Simulation summary

Q: What does r2SCAN+rVV10 give for TlInO2Br2 (P2/c, no. 13)?
A: The formation energy per atom is -1.12 eV atom⁻¹.

Task: estimate the r²SCAN result for I-copper tungsten sulfide (I-42m, no. 121).
Answer: V/N 22.3 A^3/atom

Task: estimate the r²SCAN result for Ac2PbSb (R-3m, no. 166).
Answer: formation energy per atom -1.04 eV atom⁻¹

Task: estimate the RPBE result for CoNiBe2(100) (Fm-3m, no. 225).
Answer: Cl adsorption energy (RPBE) -1.56 eV, ΔE_ads(OH) at the RPBE level -1.03 eV and RPBE adsorption energy of Cl relative to that of OH -0.53 eV

Task: estimate the r²SCAN result for Ca2GdTaO6 (P21/c).
Answer: ρ_calc 6.42 g/cm3, ΔE vs. competing phases 16 meV/atom and cohesive energy E_c 6.74 eV atom⁻¹

Task: estimate the HSE result for zinc hexafluorostannate (ZnSnF6) (Pn-3, no. 201).
Answer: formation energy per atom -2.58 eV atom⁻¹

Q: What does r²SCAN give for Be4P6N12Te(321) (I-43m, no. 217) (remark: may be polar)?
A: The specific surface energy is 2.03 J/m^2.

Q: What does r2SCAN, with faces that a learned potential relaxed and DFT didn't give for NdB3O6 (C2/c)?
A: The formation energy of a 5 nm nanoparticle from MLIP-relaxed slabs (no DFT relaxation) is -2.885 eV atom⁻¹.

Q: What does GGA-PBE give for Th (Pm-3n)?
A: The V/N is 32.8 A^3/atom.
Experiment gives Th (Fm-3m) a volume of 32.86 Å³/atom (diffraction).

Task: estimate the RPBE with the computational hydrogen electrode result for the Pd3Au/Pt/Ru(0001) surface.
Answer: overpotential for oxygen electroreduction 0.456 V

Task: estimate the r²SCAN result for CoCuGa (P4mm, no. 99).
Answer: ρ_calc 9.05 g/cm3, ΔE vs. competing phases 53 meV/atom, cohesive energy E_c 3.90 eV atom⁻¹ and density of states at the Fermi level 0.29 per eV per atom

Q: What does r2SCAN+rVV10 give for ZrPdAu (Fdd2)?
A: The formation energy per atom is -0.66 eV atom⁻¹.

Task: estimate the GGA-PBE result for CsY2Ga6(0001) (P6/mmm, no. 191) (a different cut).
Answer: specific surface energy 0.41 J/m^2

Q: What does HSE06 defect energies in mass action give for the 4H polytype of SiC containing 10^18.8 Al dopant atoms/cm³ after growth at 1950 °C in a 10^−1 bar hydrogen ambient with anion share 1 (remark: hydrogen from H2 or its compound with the anion, whichever gives it the lower chemical potential; in holes, at the solubility limit)?
A: The log10 of the maximum achievable doping in cm⁻³ is 18.94.

Q: What does r²SCAN give for Ba3CaTe2S3 (P6_3/mcm, no. 193)?
A: The formation energy per atom is -2.02 eV atom⁻¹.

Q: What does r²SCAN give for TmScPt (I4/mmm, no. 139)?
A: The ρ_calc is 10.22 g/cm3 and the density of states at the Fermi level is 1.184 per eV per atom.

Q: What does r2SCAN+U give for La2CoAlO6 (R-3, no. 148)?
A: The magnetization M is 0.00 μB/atom.

Task: estimate the LDA result for PrRu2P2 (I4/mmm, no. 139) (remark: 4f levels left out).
Answer: theoretical energy gap 0.00 eV

Task: estimate the r2SCAN result for GaAs–AlAs mixed crystal with 40% AlAs and Be impurities at a density of 10^19 cm⁻³ (growth conditions: 900 °C, anion share 0.7) (remark: in holes, at the solubility limit).
Answer: log10 of the maximum achievable doping in cm⁻³ 20.45

Q: What does r²SCAN give for the (0001) surface of MgGaB3 (R-3m)?
A: The vacuum work function is 5.04 eV.

Q: What does HSE give for Sr2MgTeO6 (C2/m, no. 12)?
A: The theoretical energy gap is 4.58 eV.

Q: What does r²SCAN give for LaZrTa5W3(001) (P4/nmm, no. 129)?
A: The specific surface energy is 0.71 J/m^2.

Q: What does rev-vdW-DF2 give for K2CuRhCl6 (R-3, no. 148)?
A: The formation energy per atom is -1.29 eV atom⁻¹.

Q: What does r2SCAN+rVV10 give for Ca3PN(101) (Pnma, no. 62) (remark: perhaps lowered by a distortion)?
A: The specific surface energy is 1.20 J/m^2.